Calculated properties

ordered Na0.5Li0.5YF4 (Cmcm, no. 63), substitutional chlorine on the fluorine site (Cl_{F}) (next to 1 Na and 2 Y), 1 in every 16 substituted by DD-PBE0 => calculated width of the largest electronic gap close to EF 10.77 eV, calculated ε(lowest unoccupied) − ε(highest occupied) 10.77 eV
ilmenite-type CaSnO3, substitutional palladium on the tin site (Pd_{Sn}), 1 in every 8 substituted by PBEsol => calculated width of the largest electronic gap close to EF 2.300 eV, calculated ε(lowest unoccupied) − ε(highest occupied) 2.300 eV [expt.: undoped CaSnO3 (R-3): band gap = 4.4 eV (powder, optical absorption)]